Calculated properties

Compound & Space group & lab value & Method & Atomic volume [Å³/atom] \\
\hline
Th2S3-type titanium(III) oxide & - & Ti2O3 (R-3c): volume 10.44 Å³/atom (diffraction) & r2SCAN+U & 9.4 \\
CsSbSe4 & P-1 & - & r2SCAN+rVV10 & 33.5 \\
Ni11Ge2O16 & P-1 & - & r2SCAN+U & 9.7 \\
SnGeSbP & P4mm & - & rev-vdW-DF2 & 24.3 \\
Tl2ZrTa2WO11 & C2/c & - & r²SCAN & 12.8 \\
molybdenum(III) oxide (Mo2O3) & P-31c & - & r2SCAN+U & 11.9 \\
open-framework silicon (Si24) & Cmcm & Si (Fd-3m): volume 20.02 Å³/atom (298 K, diffraction) & r²SCAN & 20.7 \\
Zr4N3H & Pm-3m & - & r²SCAN & 12.1 \\
CaGeSI & P-3m1 & - & r2SCAN+rVV10 & 29.6 \\
CuBe2BSe4 & I-42m & - & r²SCAN & 17.0 \\
MgZnBe2S4 (magnesium zinc beryllium sulfide) & I-4 & - & r2SCAN+rVV10 & 17.3 \\
Cd2SbI & Pna21 & - & r2SCAN+rVV10 & 37.0 \\
Li2Sc3Mg2Ni4Zn3Sb7 & I-4m2 & - & HSE06 & 19.5 \\
HgGa2SiAs4 & I-4 & - & r2SCAN+rVV10 & 23.1 \\
CaAl3 & R-3m & - & r²SCAN & 20.2 \\
AlS & Imm2 & - & r²SCAN & 23.4 \\
Ti2BO & Cmcm & - & r²SCAN & 10.0 \\
Ni5SiTe2 & I4/mmm & - & r2SCAN+rVV10 & 15.6 \\
B2 TiFe & - & volume 13.18 Å³/atom (diffraction) & r²SCAN & 12.7 \\
Sc3P2S & P-3m1 & - & r²SCAN & 18.5 \\
PbGa2O5 (lead gallium oxide) & Cmcm & - & HSE06 & 12.4 \\
BeSi2S & R3m & - & r²SCAN & 17.7 \\
CaLa2Th(BO3)4 & P-1 & - & r²SCAN & 12.0 \\
V3Co20B6 (vanadium cobalt boride) & Fm-3m & - & r²SCAN & 9.6 \\